Calculated properties

PbVO3Cl in Pnma by MS2 → theoretical band gap 2.33 eV; vs measured: band gap = 2.25 eV (powder, diffuse reflectance)
K2CuIn3Se6 in C2/c by BEEF-vdW → energy of formation -0.77 eV/atom
CrF3 in R-3c by r2SCAN+D4 (remark: in its own antiferromagnetic order) → net moment 0.00 μB/atom
forsterite (Mg2SiO4) by BLYP → energy of formation -2.95 eV/atom; vs measured: formation enthalpy = -2174 kJ/mol, or -3.2189 eV/atom (298 K)
perovskite KTaO3, r2SCAN-optimized structure by r2SCANh → theoretical least direct gap 4.05 eV; vs measured: smallest direct gap = 4.35 eV (single crystal, spectroscopic ellipsometry)
trigonal Mg3Bi2 by PBE0 → energy of formation -0.34 eV/atom; vs measured: formation enthalpy = -36.5 kcal/mol
lithiophilite (LiMnPO4) by HSE06+D3 (remark: D3 may have made this false; in its own antiferromagnetic order) → net moment 0.00 μB/atom
CsMnBr3 in P6_3/mmc by revPBE → isotropic shear modulus 2.70 GPa, isotropic Young's modulus 7.28 GPa, isotropic Poisson's ratio 0.350, elastic constant C11 13.1 GPa, elastic constant C12 4.9 GPa, elastic constant C13 2.7 GPa